compound  space group  case  theory  remark  result  observed
zirconium tin carbide (ZrSnC2)  P3m1  -  PBEsol  -  elastic constant C33 162.3 GPa; elastic constant C44 46.89 GPa; Poisson's ratio (Hill average) 0.325; longitudinal speed of sound in a polycrystal 5.861 km/s; transverse speed of sound in a polycrystal 2.982 km/s; elastic Debye temperature 395.1 K  -
SbNS2Cl6  Immm  at a pressure of 2 GPa  PET-OMat-S+D3(BJ) (machine-learned potential)  -  lowest optical phonon at the zone centre (negative if imaginary) -52.24 cm⁻¹  -
titanium hafnium germanide (TiHfGe)  P4/nmm  -  MS0  -  calculated band gap 0.00 eV  -
NiPt5Fe2 intermetallic  I4/mmm  -3.6% biaxial strain in (001), no Poisson relaxation  r²SCAN  without LO-TO splitting  highest zone-center phonon frequency 268 cm-1  -
KHgBiF6  P-6  -  DD-RSH-CAM  -  calculated smallest direct gap 7.360 eV  -
YCd2AsO6  R3  -  PBEsol  -  volume 12.0 Å³/atom  -
Ir2Cu2Ni intermetallic  R-3m  -  PBEsol  -  calculated band gap 0.00 eV  -
TiCu3 intermetallic  P4/mmm  -  PET-OMAD-S (machine-learned potential)  -  volume 12.4 Å³/atom  -
ordered MgSe0.5S0.5  P4/mmm  (1,1) superlattice  PBEsol  -  mean lattice thermal conductivity at 300 K 7.857 W/(m K); lattice thermal conductivity across the c axis at 300 K 8.277 W/(m K); lattice thermal conductivity along the c axis at 300 K 7.017 W/(m K); mean lattice thermal conductivity at 300 K with a single isotope of each element 8.053 W/(m K)  -
L12-ordered Au3Cu  -  -  LDA  -  density of states within about 0.4 eV of the Fermi level 0.286 states/eV per atom  -
titanium oxide (TiO)  P-62m  -1.6% equibiaxial strain in (10-10)  LDA  -  volume 9.6 Å³/atom  unstrained TiO (Fm-3m): volume 9.11 Å³/atom (diffraction)
In4AlGaP2As4  Cm  -0.75% equibiaxial strain in (001)  PET-MAD-S 1.6+D3(BJ) (machine-learned potential)  -  energy relative to the unstrained cell 1.235 meV/atom; mean in-plane stress, positive in tension -1.040 GPa  -